Computed values

* NiO in Fm-3m: r2SCAN (remark: not the ground state) net magnetic moment μ 1.0 μB/atom
* Fe₂Hf in #227, moments at tetrahedral angles: HSE06 net magnetic moment μ 0.0 μB/atom; vs experiment: Fe2Hf (Fd-3m): net moment 1.12 μB/atom (at 4.2 K)
* GeMnSc in #139: r2SCAN net magnetic moment μ 1.3 μB/atom
* SrMnBi2 in I-4m2, at 1.5 GPa: r2SCAN net magnetic moment μ 0.0 μB/atom
* Fe₃GeSn in #166, parallel (FM) spin order: HSE06 net magnetic moment μ 1.6 μB/atom
* Co₄Ga₂NiRh in #166: r2SCAN net magnetic moment μ 1.0 μB/atom
* C₅Si₂Ti₂V in #156: PBEsol net magnetic moment μ 0.0 μB/atom
* MoO₈Ta₃ in #139: HISS net magnetic moment μ 0.4 μB/atom
* AlCr₂LuO₆ in #146: r2SCAN net magnetic moment μ 0.6 μB/atom
* Nb6MoCo5 in Immm: r2SCAN net magnetic moment μ 0.7 μB/atom
* Na2MnTeO6 in R3, spins alternating (10-10) planes: r2SCAN net magnetic moment μ 0.0 μB/atom
* Ni₂Pd in #164, +1.5% equibiaxial strain in (0001), other strain components zero: rMS-RPBEl net magnetic moment μ 0.6 μB/atom
* LuNiP₂ in #65: PBE net magnetic moment μ 0.0 μB/atom
* Co₆NbSc₄Ta in #139: HSE12s net magnetic moment μ 0.4 μB/atom
* AsMnNaO₄ in #82, up-up-down magnetic order: MS-PBEl net magnetic moment μ 0.2 μB/atom
* Te₈TiV₃ in #166, parallel (FM) spin order: r2SCAN+D3(BJ) net magnetic moment μ 0.3 μB/atom
* KO₆RbU₂ in #225, uniaxially strained by +1% along [111]: LDA+U net magnetic moment μ 0.2 μB/atom
* La₄Ni₃O₁₀Pt in #2, -3% equibiaxial strain in (001), other strain components zero: HSE06 net magnetic moment μ 0.2 μB/atom
* O in #136, pressurized to 4.5 GPa: rVV10 net magnetic moment μ 1.0 μB/atom
* C₁₀H₂₄Cu₂N₄O₈ in #2, pressurized to 8 GPa: r2SCAN+D3(BJ) (remark: not the ground state) net magnetic moment μ 0.0 μB/atom
* orthorhombic perovskite O₃ScV, uniaxially strained by -0.5% along [010]: r2SCAN net magnetic moment μ 0.4 μB/atom
* Au₂Ti in #139, +1.5% equibiaxial strain in (110), other strain components zero: PBEsol net magnetic moment μ 0.1 μB/atom
* B₂FeNi in #74: r2SCAN+rVV10 net magnetic moment μ 0.2 μB/atom
* beta-Fe₂O₃: r2SCAN net magnetic moment μ 2.0 μB/atom; vs experiment: Fe2O3 (γ, spinel, Fd-3m): saturation moment per atom 0.46 μB